* Al2GaAs3 (space group P1): PBE+D4 calculated E<sub>gap</sub> 1.1 eV
* ordered Zn<sub>0.25</sub>Cd<sub>0.75</sub>O (space group P-43m, #215): revPBE calculated E<sub>gap</sub> 0.0 eV; vs observed: Zn0.25Cd0.75O (alloy, Fm-3m): optical gap = 2.8 eV
* InGaPAs(11-20) slab (space group R3m, #160), 8.3 Å slab: HSE06@PBE calculated E<sub>gap</sub> 1.8 eV
* GeSi2 (space group P3m1): HSEsol calculated E<sub>gap</sub> 1.1 eV
* Sb2SeSTe (space group P2/m), two-dimensional structure, thickness of 3 layers: PBE+D3(BJ) calculated E<sub>gap</sub> 0.5 eV
* Ga<sub>2</sub>AlAs<sub>2</sub>Sb(100) slab (space group Pmn2<sub>1</sub>, #31), 4.1 Å slab: LDA calculated E<sub>gap</sub> 1.4 eV
* GaP, film with its surfaces parallel to the (11-20) planes, ≈8-Å-thick layer: GGA-PBEsol calculated E<sub>gap</sub> 1.7 eV
* TaNb<sub>5</sub>O<sub>15</sub> (space group P1, #1): HSE06@PBE calculated E<sub>gap</sub> 4.6 eV